DFT results

- CoSn-type RhPb: MACE-MPA-0 (a learned potential that was trained on PBE), at its own relaxed structure and not DFT's ΔEf -0.06 eV per atom; vs lab value: formation enthalpy = -33 kJ/mol (high-temperature direct synthesis calorimetry)
- cristobalite-like boron orthophosphate: HSE06+D3 ΔEf -2.44 eV per atom
- witherite (BaCO3) (Pnma): r2SCAN+rVV10 ΔEf -2.50 eV per atom; vs lab value: formation enthalpy = -1213 kJ/mol (witherite)
- ThS (Fm-3m): BEEF-vdW ΔEf -1.83 eV per atom; vs lab value: formation enthalpy = -418.7 kJ/mol (face-centred cubic)
- monoclinic BaSnS2 (P2_1/c, monoclinic): revPBE ΔEf -1.28 eV per atom
- hexagonal holmium diboride (P6/mmm, hexagonal): r2SCAN+D3 ΔEf -0.71 eV per atom
- Tl3PS4 (Pnma): DFT (PBE) ΔEf -0.43 eV per atom
- C54 titanium disilicide (Fddd, orthorhombic): HSE06+D3 ΔEf -0.73 eV per atom; vs lab value: formation enthalpy = -170.9 kJ/mol (powder, high-temperature calorimetry)
- tetragonal Tl2CdSnSe4 (I-42m, tetragonal): optB88-vdW ΔEf -0.47 eV per atom
- defect chalcopyrite HgIn2Te4 (I-4, tetragonal): r2SCAN meta-GGA ΔEf -0.41 eV per atom
- tetragonal thallium gallium ditelluride (I4/mcm, tetragonal): SCAN ΔEf -0.37 eV per atom
- orthorhombic germanium(IV) sulfide: BEEF-vdW ΔEf -0.34 eV per atom; vs lab value: GeS2 (P21/c): formation enthalpy = -125 kJ/mol (at 298 K, by fluorine bomb calorimetry)
- spinel mercury thioindate: HSE06 hybrid DFT ΔEf -0.58 eV per atom
- vacancy-ordered double perovskite cesium hexaiodotellurate: r2SCAN+D3 ΔEf -0.95 eV per atom
- BaCoF4 (Cmc21): HSE06 hybrid DFT ΔEf -3.29 eV per atom
- CsNO3 (P31): revTPSS ΔEf -0.96 eV per atom; vs lab value: formation enthalpy = -506 kJ/mol (298 K)
- trigonal palladium thiophosphate (P-3m1, trigonal): revTPSS ΔEf -0.28 eV per atom
- monoclinic NiSO4·H2O (C2/c, monoclinic): PBE+U ΔEf -1.50 eV per atom
- zinc blende aluminium phosphide (F-43m, cubic): RPBE ΔEf -0.63 eV per atom; vs lab value: formation enthalpy = -167 kJ/mol, or -0.865 eV/atom (zinc blende, 298 K)
- tetragonal Cr5B3 (I4/mcm, tetragonal): rVV10 ΔEf -0.38 eV per atom; vs lab value: formation enthalpy = -248.9 kJ/mol (tetragonal, 298 K)
- tetragonal silver gallium ditelluride (I-42d, tetragonal): BLYP ΔEf -0.35 eV per atom; vs lab value: formation enthalpy = -119.6 kJ/mol (298 K, EMF)
- hexagonal terbium diboride (P6/mmm, hexagonal): DFT (PBE) ΔEf -0.53 eV per atom
- monoclinic sodium octaborate (P2_1/c, monoclinic): revTPSS ΔEf -2.39 eV per atom; vs lab value: formation enthalpy = -1413.2 kcal/mol (298 K)
- beta-germanium(IV) nitride: r2SCANh ΔEf -0.18 eV per atom; vs lab value: Ge3N4 (phase not stated): formation enthalpy = -65.3 kJ/mol (298 K)